Computed values

HSE06 predicts that HfB2O5 [P21/c] has a calculated band gap of 6.3 eV.
G0W0 with spin-orbit coupling predicts that BeGa2S4 [I-4] has a calculated band gap of 4.4 eV.
HSE06 predicts that Ba11CdTe4O24 [I41/a] has a calculated band gap of 4.7 eV.
HSE06 predicts that AuInGeTe4 [I-4] has a calculated band gap of 1.0 eV.
HSE06 predicts that KBaInMoO6 [F-43m] has a calculated band gap of 3.6 eV.
HSE06 predicts that AgSbO3 [Pn-3] has a calculated band gap of 1.9 eV. In experiments on AgSbO3 (phase not stated), the band gap is 2.4 eV.
HSE06 gives InP a calculated band gap of 1.4 eV. As measured, it has a band gap of 1.34 eV (zinc blende, 300 K).
r2SCAN+U+rVV10 predicts that Cu(BF4)F [P212121] has a calculated band gap of 3.5 eV.
r2SCAN predicts that SnSe [P21/m] has a calculated band gap of 0.6 eV. In experiments on SnSe (orthorhombic layered (GeS type), Pnma), the band gap is 0.8 eV (single crystal, 300 K, optical reflectance).
r2SCAN predicts that LiHfPdIn [F-43m] has a calculated band gap of 0.7 eV.
HSE06 gives AuSbS2 [P3121] a calculated band gap of 0.7 eV.
HSE06 gives Li3SmI6 [C2/m] (remark: 4f levels left out) a calculated band gap of 3.9 eV.